First-principles data

In the lab, HfO2 (monoclinic, P21/c) shows a band gap of 5.8 eV. We ran GW (G0W0 from PBE) on anatase hafnium oxide and found that its calculated band gap Eg is 6.28 eV.
Experimentally, ZnO (Fm-3m) has a density of 6.91 g/cm³ (rock salt) and a = 4.28 Å (rock salt, high-pressure allotrope). We ran PBE+D3(BJ) on B1 zinc oxide and found that its density is 6.788 g cm⁻³, its average nearest-neighbour interatomic distance is 2.151 Å, its cell length a is 4.302 Å and its shortest interatomic distance involving Zn is 2.151 Å.
As measured, unstrained ZnSe (zincblende, F-43m) has a highest zone-centre phonon of 207 cm⁻¹ (Raman scattering). When hexagonal zinc selenide ((0001) plane strained biaxially by +3%) is calculated with r2SCAN (remark: without LO-TO splitting), the highest-frequency Γ mode without LO–TO splitting is 212 cm-1.
When Li4Rh2ZnPb (R3m, rhombohedral) is calculated with MACE-MPA-0 (machine-learned potential), the mean atomic volume is 15.2 Å³ per atom.
When TiWAl4 (Amm2, orthorhombic) (under uniaxial strain of +2% in the [001] direction) is calculated with RPBE, the N(E) within ~0.2 eV of EF is 0.604 states/eV per atom.
We ran BLYP on Co2NiSi6 (I4/mmm, tetragonal) (under uniaxial strain of +2% in the [100] direction) and found that its N(E) within ~0.2 eV of EF is 0.261 states/eV per atom.
We ran PBEsol on TiCrCSi (R3m) and found that its N(E) within ~0.2 eV of EF is 0.963 states/eV per atom and its mean Fermi velocity ⟨vF⟩ is 2.332 10⁵ m/s.
When Zr2CuSe4 (Fd-3m, cubic) ((110) plane strained biaxially by +0.5%) is calculated with GFN1-xTB (tight binding), the mean atomic volume is 23.4 Å³ per atom.
We ran r2SCAN on Pt2CoNiSi4 (Pm, monoclinic) and found that its D(EF) is 0.274 states/eV per atom.
We ran SevenNet-l3i5 (machine-learned potential) on BaSrCuO3 (Imm2, orthorhombic) and found that its energy relative to the C2/m ordering with 56% unlike pairs is 6.296 meV/atom.
We ran PBE+D3(BJ) on TaMoS4 (P-6m2) (+0.5% biaxial strain in the (0001) plane) and found that its N(E) within ~0.2 eV of EF is 0.389 states/eV per atom, its E_strained − E_unstrained is 0.732 meV/atom and its mean in-plane normal stress in the tension-positive convention is 1.336 GPa.
When CsPbBr3 (cesium lead bromide) (Amm2, orthorhombic) (under uniaxial strain of -1.2% in the [010] direction) is calculated with r²SCAN+rVV10, the calculated band gap Eg is 2.07 eV.
We ran r²SCAN+rVV10 on CSi3 (R3) (remark: doubtful: it includes the strain energy of another functional's geometry) and found that its enthalpy of formation is 0.22 eV/atom.
We ran PBE on LiMg6GaO8 (P4/mmm, tetragonal) (under uniaxial strain of -2% in the [110] direction) and found that its min. optical phonon freq. at Γ (imag. as negative) is 149.3 cm-1, its average ε∞ is 3.415 and its mean long-wavelength refractive index is 1.848.
When unstrained Mg3P2 (Ia-3) is measured, the band gap is 1.6 eV (approximate value). We ran PBE0@PBE on Mg3P2 (magnesium phosphide) (P-3m1, trigonal) (under biaxial strain of +1% in the (0001) plane, other dimensions fixed) and found that its calculated band gap Eg is 2.48 eV.
We ran PBE+D3(BJ) on trigonal Se (P3221) (+1.6% biaxial strain in the (0001) plane) and found that its min. optical phonon freq. at Γ (imag. as negative) is 121.9 cm-1.